DFT results

r2SCAN+rVV10 run on YFeI (P63/mmc) finished: mass density = 5.71 g/cm3, energy relative to competing phases = 82 meV/atom, crystal binding energy relative to isolated atoms = 4.26 eV atom⁻¹, density of states at the Fermi energy = 0.36 per eV per atom
DFT-PBE run on lithium barium indium phosphide (LiBaInP2) (C2/m) finished: mass density = 4.25 g/cm3, crystal binding energy relative to isolated atoms = 3.33 eV atom⁻¹
r2SCAN+U+rVV10 run on copper vanadium bromide (CuVBr4) (P2/c) finished: atomic volume = 25.6 Å3/atom
DFT-PBE run on samaria (P-3m1) finished: atomic volume = 15.0 Å3/atom [observed: Sm2O3 (C2/m): volume 14.97 Å³/atom (diffraction)]
r2SCAN linear response run on cesium nickel fluoride (CsNiF4) (P4/mmm), transition: Néel finished: θCW (linear response) = -176 K, width of the magnon spectrum calculated by linear response = 103 meV, magnon velocity from linear response = 29.1 km s⁻¹
DFT-PBE run on sodium yttrium sulfide (R-3m) finished: atomic volume = 23.0 Å3/atom [observed: volume 22.49 Å³/atom (302 K, diffraction)]
r2SCAN+rVV10 run on calcium copper arsenide (CaCuAs) (P63/mmc) finished: formation enthalpy = -0.95 eV atom⁻¹
DFT-r2SCAN run on Co2NaO4H (P-3m1) finished: ν of the most intense IR absorption = 1344 cm^-1, integrated molar absorption coefficient of the strongest IR line = 5910 km/mol per formula unit, total IR intensity per unit volume = 135.89 km/mol per Å³, maximum phonon frequency ω_max at the Gamma point (no NAC) = 1349 cm^-1
DFT-PBE run on nickel ruthenium fluoride (NiRuF6) (R-3) finished: atomic volume = 12.9 Å3/atom
DFT-r2SCAN run on barium scandium iridium oxide (Ba2ScIrO6) (Fm-3m) finished: formation enthalpy = -2.65 eV atom⁻¹
DFT-r2SCAN run on nickel technetium fluoride (NiTcF6) (P42nm) finished: maximum atomic magnetic moment μ_max = 1.71 Bohr magnetons, volume magnetization μ0M = 0.12 T, lowest energy among non-FM spin configurations, referenced to FM = -15.4 meV per magnetic atom
HSE06 with spin-orbit coupling run on intermetallic CsSrBi (Pnma) finished: calculated energy band gap = 1.16 eV